{"compound": "Li2Zn2NP", "space_group": "R3m", "method": "SevenNet-0 (machine-learned potential)", "remark": "without LO-TO splitting", "highest Γ-point phonon frequency [cm⁻¹]": 471}
{"compound": "Cr4AlGeC2", "space_group": "P-6m2", "method": "DFT (PBEsol)", "DOS near EF (about ±0.2 eV) [states/eV per atom]": 0.895}
{"compound": "zinc metasilicate", "space_group": "Ibam", "system": "+2.4% axial strain in the [001] direction", "method": "PET-OMat-S (machine-learned potential)", "mean atomic volume [Å³/atom]": 14.4, "experiment": "unstrained ZnSiO3 (C2/c): volume 11.05 Å³/atom (diffraction)"}
{"compound": "Ta3CN2", "space_group": "Amm2", "system": "-1.5% biaxial (001) strain at constant perpendicular cell length", "method": "DFT (PBE)", "⟨dNN⟩ [Å]": 2.086, "shortest bond length from Ta to its first coordination sphere [Å]": 2.036, "distance from Ta to its farthest first-shell neighbor [Å]": 2.170}
{"compound": "Co4HfZrNi4", "space_group": "Cmmm", "method": "DFT (PBEsol)", "formation enthalpy [eV atom⁻¹]": -0.09}
{"compound": "SrZnH2F2", "space_group": "Cmmm", "method": "DFT (PBEsol)", "softest optical mode frequency at q = 0 (negative if unstable) [cm⁻¹]": -1030}
{"compound": "TaWSSe3", "space_group": "P3m1", "method": "rev-vdW-DF2", "formation enthalpy [eV atom⁻¹]": -0.77}
{"compound": "rubidium tetrachloroplatinate", "space_group": "P4/mmm", "method": "r2SCAN meta-GGA", "mean atomic volume [Å³/atom]": 32.4}